Simulation summary

CaLa3Pt2 in Pmc21, (110) surface, 13.0 Å film / DFT-HSE06 (remark: doubtful: it includes the strain energy of another functional's geometry) / surface energy: 0.77 J/m²
MoWTaSe6 in Cm, V_{Se}^0 center (site 4 of 6), 27-atom cell / rVV10 / density of states within about 0.4 eV of the Fermi level: 0.495 states/eV per atom
ZnCaSi2N4 in I-4 / DFT (LDA) (remark: doubtful) / hole mass (harmonic mean over directions): 2.946 m_e
HfZr2Ti2N5 in Immm, (010) surface, 8.9 Å film / WC (remark: doubtful: it includes the strain energy of another functional's geometry) / surface energy: 1.58 J/m²
Ga2PdLaGe in C2 / DFT-PBEsol (remark: doubtful: it relaxed to a cell whose proportions differ from the given one's by over 8%) / volume: 19.1 Å³ per atom
YPd2Sn in P63/mmc / r²SCAN+SOC / density of states within about 0.2 eV of the Fermi level: 0.455 states/eV per atom
AgLiCl2 in P-4m2, S_{Cl} center, 1 in 16 / r²SCAN0 (remark: doubtful) / theoretical widest gap near the Fermi level: 2.721 eV
La6NSe3S2 in C2/m, (010) surface plane, 6.1 Å film / DFT-HSE06 / theoretical band gap: 0.00 eV
orthorhombic MgGeN2 / GLLB-SC / theoretical widest gap near the Fermi level: 4.785 eV / theoretical gap between filled and empty levels: 4.785 eV; vs measured: MgGeN2 (Pna21): band gap 4.28 eV (film, optical transmittance)
AuPtSc in I4mm / DFT-PBEsol / density of states within about 0.4 eV of the Fermi level: 0.475 states/eV per atom / shear modulus (Hill average): 42.66 GPa / Young's modulus (Hill average): 117.2 GPa / elastic constant C11: 172.6 GPa / elastic constant C12: 155.4 GPa / elastic constant C13: 122.7 GPa
Zr3S in I-4, (110) surface, 15.2 Å film / r²SCAN+SOC / density of states within about 0.2 eV of the Fermi level: 0.828 states/eV per atom
NiFe2Mn in P3m1, (11-20) surface plane, 7.3 Å film / HSE12s / magnetic moment: 2.92 μB per atom